Computed values

With r2SCAN+D3(BJ), we obtain for a (100) slab of monoclinic VAlO₃ (No. 11) (film thickness 14.7 Å) (remark: not the ground state) a magnetic moment of 0.4 μB per atom.
Calculations on hexagonal Mn₅Rh (No. 189) with PBEsol yield a bulk modulus of 310 GPa.
Calculations on a substitutional carbon impurity at the arsenic site (CAs) (site 2 of 3) in rhombohedral InGa₆As₇ (No. 146) (substitution level 1/14) with OFR2 yield a calculated widest gap near the Fermi level of 0.561 eV and a calculated gap between filled and empty levels of 0.000 eV.
Calculations on Sr2TiO3F2 (P4/nmm) with GW (G0W0@r2SCAN) yield a calculated widest gap near the Fermi level of 4.526 eV and a calculated gap between filled and empty levels of 4.526 eV. Experiment gives it a band gap of 3.36 eV (powder, 295 K, diffuse reflectance).
With PBEsol, we obtain for monoclinic MgCd₃Zn₂Te₆ (No. 8) a formation energy of -0.4 eV per atom.
With r2SCAN, we obtain for Fe substituting for Cu in L11 PtCu (R-3m) (1 in 16) a density of states within about 0.4 eV of the Fermi level of 0.516 states/eV per atom, a spin polarisation near the Fermi level of -12.68 %, a net spin moment of the cell of 4.015 μB and a largest spin moment on one atom of 3.448 μB.
With r2SCAN, we obtain for a substitutional gadolinium impurity at the molybdenum site (GdMo) in beta-molybdenum disilicide (No. 180) (substitution level 1/9) (remark: doubtful) a net spin moment of the cell of 7.603 μB and a largest spin moment on one atom of 6.831 μB.
With r2SCAN+D3(BJ), we obtain for an ultrathin sheet of monoclinic TaNi₂Te₃ (No. 11) (1 ML) a formation energy of -0.3 eV per atom.
Calculations on the (110) surface of Sc4AgCu (P4/mmm) (9.1 Å film) with r2SCAN+D3(BJ) yield a magnetic moment of 0.1 μB per atom.
With PBEsol, we obtain for a substitutional iridium impurity at the zinc site (IrZn) in LN-type zinc metatitanate (substitution level 1/8) a substitution energy of 3.7 eV.
Calculations on a (100) slab of orthorhombic GaAlNAs (No. 31) (film thickness 5.2 Å) with r2SCAN yield a mean distance to the nearest neighbour of 2.015 Å, a distance between the film's outermost nuclei of 4.552 Å and a shortest distance between two atoms of 1.820 Å.
Calculations on a (100) slab of tetragonal lithium zinc phosphate (LiZnPO₄) (No. 82) (film thickness 9.5 Å) with HSE06 yield a mean distance to the nearest neighbour of 1.637 Å, a distance between the film's outermost nuclei of 8.896 Å and a shortest distance between two atoms of 1.487 Å.
With r2SCAN, we obtain for monoclinic Cd₄SeTe₂S (No. 6) a density of 5.453 g/cm³, a mean distance to the nearest neighbour of 2.651 Å, a lattice constant a of 7.692 Å, a lattice constant b of 4.446 Å, a lattice constant c of 7.699 Å and a β of the conventional cell of 109.4 °.
With HSE06, we obtain for a (001) slab of monoclinic Zn₂ZrF₈ (No. 12) (film thickness 8.5 Å) an ionization energy of 9.9 eV.
Calculations on a substitutional silicon impurity at the carbon site (SiC) in hexagonal Hf₄C₂SbTe (No. 187) (substitution level 1/8) with optPBE-vdW yield a substitution energy of 1.8 eV.
Calculations on rhombohedral lead zirconate (PbZrO₃) (No. 148) with r2SCAN yield a volume of 17 Å³ per atom. Experiment gives PbZrO3 (Pbam) a volume of 14.25 Å³/atom (300 K, diffraction).
Calculations on Ni substituting for Ir in Ir3Sn7 (Im-3m) (1 in 12) with r2SCAN+rVV10 yield a density of states within about 0.4 eV of the Fermi level of 0.284 states/eV per atom.
With HSE06, we obtain for neutral antisite gallium on the iridium sublattice (GaIr) (5-fold site) in tetragonal Y₂Ir₃GaSi₄ (No. 115) (30-atom supercell) (remark: doubtful: the average over energy may be far from the value at the Fermi level itself, and can even change the other way) a density of states within about 0.4 eV of the Fermi level of 0.318 states/eV per atom.
Calculations on I substituting for Se in a sheet of VSe2 (7.14% I) with r2SCAN yield a calculated widest gap near the Fermi level of 0.417 eV and a calculated gap between filled and empty levels of 0.000 eV.
With r2SCAN, we obtain for neutral antisite aluminum on the molybdenum sublattice (AlMo) in cubic Sr₂MoAlO₆ (No. 225) (40-atom supercell) a density of states within about 0.4 eV of the Fermi level of 0.176 states/eV per atom, a spin polarisation near the Fermi level of 55.68 %, a net spin moment of the cell of 0.998 μB and a largest spin moment on one atom of 0.224 μB.
Calculations on a substitutional bismuth impurity at the palladium site (BiPd) (site 2 of 2) in orthorhombic Ba₂CaPd₃O₆ (No. 69) (substitution level 1/6) with LDA (remark: doubtful: the moment doesn't fit the electron count, so bands are partly filled on this k-mesh) yield a net spin moment of the cell of 0.666 μB and a largest spin moment on one atom of 0.108 μB.
Calculations on orthorhombic MoRu₃Ni₂ (No. 38) with PET-OMat-S (machine-learned potential) yield a formation energy of 0.0 eV per atom.
Calculations on a (010) slab of monoclinic Ba₃CuIn (No. 12) (film thickness 8.6 Å) with PET-OMAD-S (machine-learned potential) yield a surface energy of 0.2 J/m².
Calculations on Ge substituting for Ga in TiNbGaAl (Pmmm) (1 in 8) with r2SCAN yield a lattice constant a of 3.904 Å, a lattice constant b of 4.011 Å, a lattice constant c of 4.084 Å, a mean distance from the doped site to its 12 nearest neighbours of 2.829 Å and a change in volume per atom of -0.100 %.
With r2SCAN+D3(BJ)-ATM, we obtain for a (001) slab of orthorhombic Al₂VO₅ (No. 63) (film thickness 4.8 Å) (remark: doubtful: it includes the strain energy of another functional's geometry) a surface energy of 1.8 J/m².
With HSE06, we obtain for the (11-20) surface of RuCoNi2 (R-3m) (6.3 Å film) (remark: doubtful) a work function of 4.2 eV.
With HSE06, we obtain for tetragonal Sr₃CaF₈ (No. 139) a calculated widest gap near the Fermi level of 8.993 eV and a calculated gap between filled and empty levels of 8.993 eV.
Calculations on a sheet of TiSnPtSe6 (P312) (1 layer) with HSE06 (remark: doubtful: it includes the strain energy of another functional's geometry) yield a formation energy of -0.7 eV per atom.
With r2SCAN, we obtain for the neutral gallium vacancy (VGa) (site 2 of 4) in orthorhombic Ga₄N₃As (No. 31) (32-atom supercell) a mean outward shift of the defect site's first shell of neighbours of 0.189 Å and a largest shift of a host atom of 0.298 Å.
With PBEsol, we obtain for monoclinic CuInSiSe₄ (No. 5) a volume of 24 Å³ per atom.
With HSE06, we obtain for a (110) slab of orthorhombic GaAlAsSb (No. 26) (film thickness 14.4 Å) an electron affinity of 3.8 eV.
With PET-MAD-S 1.6 (machine-learned potential), we obtain for VMo4Ge3 (I4/mcm) (remark: without LO-TO splitting) a highest zone-center phonon of 337 cm⁻¹.